| Compound | Symmetry | System | Theory | Result | expt. |
|---|---|---|---|---|---|
| Ti4AlN3 | P63/mmc | -3% uniaxial strain along [0001] | PBEsol | mean atomic volume 10.9 Å^3/atom | unstrained Ti4AlN3 (P63/mmc): volume = 11.33 Å³/atom (diffraction) |
| TaW2MoN4 | P3m1 | -1.2% biaxial strain in the (0001) plane | PET-OMAD-S (machine-learned potential) | mean atomic volume 11.7 Å^3/atom | - |
| GaTe | - | sheet, +1.5% biaxial strain in its plane | r2SCAN | ionization potential 5.47 eV | - |
| Cs2Pb2Cl3I3 | Pmmm | - | PBE | hole effective mass (harmonic mean over directions) 0.167 m_e | - |
| hexagonal MoS4Sn | P-6m2 | +1.5% uniaxial strain along [0001] | GW (G0W0@PBE) | computed band-gap energy 0.47 eV | - |
| Sr3Zr2S4Te3 | I4mm | - | MACE-MPA-0 (machine-learned potential) | formation energy from the elements -1.42 eV atom⁻¹ | - |
| TaMoS3Se | P3m1 | +3% biaxial strain in the (0001) plane | rev-vdW-DF2 | computed band-gap energy 0.00 eV | - |
| SSeW | - | free-standing 2D crystal | PBEsol | formation energy from the elements -0.74 eV atom⁻¹ | - |